chlorine nitrate (NO3Cl) [Cmc21] | rev-vdW-DF2 | formation energy -0.2 eV/atom
WReB [Fmmm] | r2SCAN meta-GGA | formation energy -0.2 eV/atom
PbBiTh4N4 [P4/mmm] | DFT (PBEsol) | density 10.22 g/cm³ | states at Fermi level 0.46 per eV per atom
vanadium monoxide (VO) [R3m] | r2SCAN+U+rVV10 | net magnetic moment 0.0 μB/atom
lead(II) selenide (PbSe) [P63/mmc] | r2SCAN+rVV10 | density 8.18 g/cm³ | cohesive energy 3.52 eV/atom; vs experiment: PbSe (Fm-3m): cohesive energy = 2.71 eV per atom (heats of formation); PbSe (rock salt, Fm-3m): density = 8.26 g/cm³
BaTeCl6 [P63/m] | r2SCAN+rVV10 | volume 31 Å³/atom
KTl4O2I [P21/m] | r2SCAN+rVV10 | volume 26 Å³/atom
LaIr5B4 [P2/m] | DFT (PBE) | density 14.71 g/cm³ | energy above competing phases 165 meV/atom | cohesive energy 6.94 eV/atom | states at Fermi level 0.42 per eV per atom
FeTaV2O8 [Imm2] | r2SCAN+U | density 6.17 g/cm³
Tl2HgO2 [Pbam] | HSE06 hybrid DFT | calculated band gap 1.1 eV
NaPO3 [C2/c] | r2SCAN meta-GGA | volume 12 Å³/atom; vs experiment: NaPO3 (P21/c): volume = 13.00 Å³/atom (diffraction)
SmPd5Si [P4/mmm] | DFT (PBE) (remark: 4f moments left out) | net magnetic moment 0.0 μB/atom
Cs2PtO3 [Immm] | r2SCAN meta-GGA | formation energy -1.1 eV/atom
B1 scandium phosphide | DFT (PBE) | net magnetic moment 0.0 μB/atom
LiCu3S2 [Ibam] | r2SCAN+rVV10 | formation energy -0.5 eV/atom
Li2MnN [P6/mmm] | r2SCAN meta-GGA | net magnetic moment 0.0 μB/atom
Hf2TiVMo2 [P2221] | DFT (PBE) | density 10.11 g/cm³ | energy above competing phases 28 meV/atom | cohesive energy 6.11 eV/atom | states at Fermi level 1.73 per eV per atom
cadmium metal (Cd) [P-3m1] | r2SCAN meta-GGA | formation energy 0.0 eV/atom; vs experiment: Cd (α): formation enthalpy = -0.14 kcal/mol, or -0.00607 eV/atom (298 K, relative to γ-Cd)
Co2TiIn [Fm-3m] | r2SCAN meta-GGA | density 8.29 g/cm³ | energy above competing phases -25 meV/atom | cohesive energy 4.40 eV/atom | states at Fermi level 0.30 per eV per atom
ScHfTe2 [P63/mmc] | r2SCAN meta-GGA | bulk modulus 87 GPa
Co4NiPt [Amm2] | r2SCAN meta-GGA | net magnetic moment 1.4 μB/atom
Rb2HgF4 [I4/mmm] | HSEsol | formation energy -2.3 eV/atom
SrRu2O6 [P-31m] | DFT (PBE) | largest atomic moment 1.08 μB | magnetisation 0.00 T | lead of parallel spins over the best other order -91 meV per magnetic atom; vs experiment: ordered moment = 1.471 μB (for Ru, 20 K, neutron powder diffraction)
Hg2O [Pccn] | r2SCAN+rVV10 | volume 20 Å³/atom